YbB6 (Pm-3m): theory against experiment

C12: calculated: DFT-r2SCAN 8.2 GPa | experiment: 81 GPa (single crystal, 200 K, ultrasonic)
Density: calculated: DFT-r2SCAN 5.69 g/cm³; DFT-PBE 5.64 g/cm³ | experiment: 5.57 g/cm³ (cubic); 5.556 g/cm³ (300 K, X-ray); 5.56 g/cm³ (cubic, CsCl type)
Debye temperature: calculated: PBE+D3 535 K; DFT (LDA) 524 K; DFT-HSE06 632 K; DFT-PBEsol 517 K; rev-vdW-DF2 529 K; HSEsol 627 K; DFT-PBE 531 K; DFT-r2SCAN 561 K; MS2 537 K; B3LYP 630 K; RPBE 531 K; PBE0 631 K; BLYP 546 K; vdW-DF-cx 515 K | experiment: 265 K; 450 K (diffraction, x-ray); 274 K
Lattice constant a: calculated: vdW-DF2 4.149 Å; PBE0 4.133 Å; B3LYP 4.148 Å; DFT-HSE06 4.131 Å; DFT-PBE 4.121 Å; r²SCAN+D4 4.098 Å; DFT-PBEsol 4.097 Å; r²SCAN-L 4.11 Å; DFT (LDA) 4.058 Å; MS2 4.094 Å; DFT-r2SCAN 4.11 Å; SCAN 4.097 Å; r²SCAN+rVV10 4.104 Å; LAK 4.129 Å | experiment: 4.14 Å (cubic)
C11: calculated: DFT-r2SCAN 466 GPa | experiment: 335 GPa (single crystal, 200 K, ultrasonic)
Bulk modulus: calculated: DFT-r2SCAN 161 GPa | experiment: 166 GPa (200 K, from elastic constants)
Band gap: calculated: DFT-PBEsol 0.00 eV; HSE06 with spin-orbit coupling, on the HSE06 structure 0.00 eV; DFT-r2SCAN 0.00 eV; r²SCAN0 0.52 eV; DFT-HSE06 0.00 eV; vdW-DF2 0.00 eV; AM05 0.00 eV; r²SCAN+rVV10, corrected for spin-orbit coupling 0.00 eV; HSE06, corrected for spin-orbit coupling 0.00 eV; DFT-PBE 0.00 eV; PBE0 0.51 eV; DFT (LDA) 0.00 eV; HSE06+D3 0.00 eV; r²SCAN, corrected for spin-orbit coupling 0.00 eV | experiment: 0.32 eV (cubic hexaboride (CsCl-type arrangement), single crystal, 30 K, ARPES with K-dosing and non-parabolic dispersion fits)
C44: calculated: DFT-r2SCAN 42.2 GPa | experiment: 41 GPa (single crystal, 200 K, ultrasonic)